Computed values

Formula & Space group & Functional & Result & experiment \\
\hline
rubidium germanide (RbGe) & P-62m & evGW0@PBEsol & calculated E_g^dir 2.344 eV & - \\
stishovite (SiO2) & P42/mnm & PET-OMat-S (machine-learned potential) & lattice thermal conductivity (κ_xx + κ_yy + κ_zz)/3 at 300 K 65.05 W m⁻¹ K⁻¹; κ_lat ⊥ c at 300 K 51.10 W m⁻¹ K⁻¹; lattice thermal conductivity in the c direction at 300 K 92.95 W m⁻¹ K⁻¹; orientation-averaged phonon thermal conductivity at 300 K for isotopically pure material 66.23 W m⁻¹ K⁻¹ & thermal conductivity = 80 W/(m K) (single crystal, 295 K, time-domain thermoreflectance) \\